Simulation summary

tetragonal YAl2InN4 [I-4m2]; HSE03; calculated band gap 2.10 eV
trigonal GeSSe [P3m1]; r2SCAN+D3(BJ); calculated band gap 0.21 eV
CrOCl, free-standing 2D crystal; PBE+U; calculated band gap 1.44 eV
monoclinic Pb2HfGeN4 [Cm], +2% uniaxial strain parallel to [100]; HSE06@PBE; calculated band gap 2.58 eV
chalcopyrite CuGaSe2; PBE; calculated band gap 0.20 eV; vs lab value: band gap 1.67 eV (chalcopyrite)
tetragonal Pb2NbTiO6 [P4/mmm], ε_biax = +1.2% in the (110) plane; PBE; calculated band gap 0.00 eV
rhombohedral ordered Ga0.5Al1.5O3 [R-3], ordered, space group R-3, 50% unlike pairs; HSE06@PBE; calculated band gap 6.37 eV; vs lab value: Ga0.5Al1.5O3 (alloy, R-3c): band gap 7.88 eV (film, XPS energy-loss onset)
trigonal GaAl2P3 [P3m1], in the unit cell of GaAl2As3; WC; calculated band gap 1.34 eV
trigonal Cd6SeSTe4 [P3], -2.4% uniaxial strain parallel to [1-100]; PBE; calculated band gap 0.30 eV
LuAg2 [I4/mmm]; r2SCAN; calculated band gap 0.00 eV
trigonal ordered Mg0.5Zn0.5O [P3m1], -1.5% uniaxial strain parallel to [1-100]; HSE06@PBE; calculated band gap 3.44 eV; vs lab value: Mg0.5Zn0.5O (alloy): band gap 4.5 eV (film, metastable solid solution)
WZ AlAs; PBEsol; calculated band gap 1.65 eV; vs lab value: AlAs (F-43m): band gap 2.16 eV (298 K)